At the r2SCAN+rVV10 level, CdI$_{2}$ (space group R-3m, rhombohedral) shows a volume per atom of 36.0 Å³ per atom. When CdI2 (P3m1) is measured, the volume is 35.45 Å³/atom (diffraction).
At the DFT-LDA level, 3R-NbSe2 (space group R3m) shows a volume per atom of 20.7 Å³ per atom. In the lab, NbSe2 (R3m) shows a volume of 21.62 Å³/atom (diffraction).
At the PET-OMat-S (machine-learned potential) level, Rh$_{2}$LaSrN$_{2}$ (space group P-4m2, tetragonal) shows a volume per atom of 18.5 Å³ per atom.
At the r²SCAN level, BSi2P (space group I-42d) (at 6 GPa) shows a volume per atom of 14.6 Å³ per atom.
At the rVV10 level, GeSb$_{2}$Te$_{4}$ (space group R3m, rhombohedral) shows a volume per atom of 33.2 Å³ per atom.
According to r²SCAN, MgAu2SnTe4 (space group I-4) has a volume per atom of 32.8 Å³ per atom.
According to r2SCAN+D3(BJ), Al$_{2}$GaScInN$_{5}$ (space group Cm, monoclinic) has a volume per atom of 12.2 Å³ per atom.
At the HISS level, Y2AgAuTe (space group P-6m2) (at 1.5 GPa) shows a volume per atom of 26.1 Å³ per atom.
According to r²SCAN, Zn$_{3}$Hg$_{2}$S$_{2}$Te$_{3}$ (space group R3m, rhombohedral) has a volume per atom of 27.5 Å³ per atom.
According to SevenNet-l3i5 (machine-learned potential), Fe$_{5}$Si (space group C2/m, monoclinic) has a volume per atom of 11.1 Å³ per atom.
At the DFT-LDA level, AlRuMn (space group P4/nmm, tetragonal) shows a volume per atom of 12.0 Å³ per atom.
According to SevenNet-l3i5 (machine-learned potential), RuMoTaHf (space group P4mm, tetragonal) has a volume per atom of 17.1 Å³ per atom.
According to SevenNet-0 (machine-learned potential), AlKSe$_{2}$O$_{8}$ (space group C2/m, monoclinic) has a volume per atom of 15.2 Å³ per atom.
At the GGA-PBEsol level, PtCo$_{2}$FeN (space group P4/mmm, tetragonal) shows a volume per atom of 10.7 Å³ per atom.
According to GGA-PBEsol, WMoAgAl9 (space group P312) has a volume per atom of 15.3 Å³ per atom.
At the r²SCAN level, LuLa$_{3}$O$_{6}$ (space group P3m1, trigonal) shows a volume per atom of 15.5 Å³ per atom.
At the r2SCAN+rVV10 level, NbP2 (space group Immm) shows a volume per atom of 16.2 Å³ per atom.
According to MACE-MPA-0 (machine-learned potential), LaB2C2 (space group P4/mbm) has a volume per atom of 11.5 Å³ per atom. In the lab, it shows a volume of 11.55 Å³/atom (diffraction).
At the HSEsol level, PdHfMg (space group P4/nmm, tetragonal) shows a volume per atom of 18.1 Å³ per atom.
According to BLYP, NbMo3 (space group Immm) (at 8 GPa) has a volume per atom of 16.4 Å³ per atom.
According to MACE-MPA-0 (machine-learned potential), InAl$_{3}$Ca$_{2}$O$_{8}$ (space group Pm, monoclinic) has a volume per atom of 11.7 Å³ per atom.
At the HISS level, Ag$_{3}$LiY$_{2}$Ba$_{2}$ (space group I4mm, tetragonal) (-1% [001] uniaxial strain) shows a volume per atom of 29.7 Å³ per atom.
At the HISS level, Nb3Ru (space group P4/mmm) shows a volume per atom of 16.6 Å³ per atom.
According to HSE, KRb3Sr4Bi4 (space group I4mm) (+1.2% biaxial strain in the (001) plane) has a volume per atom of 48.4 Å³ per atom.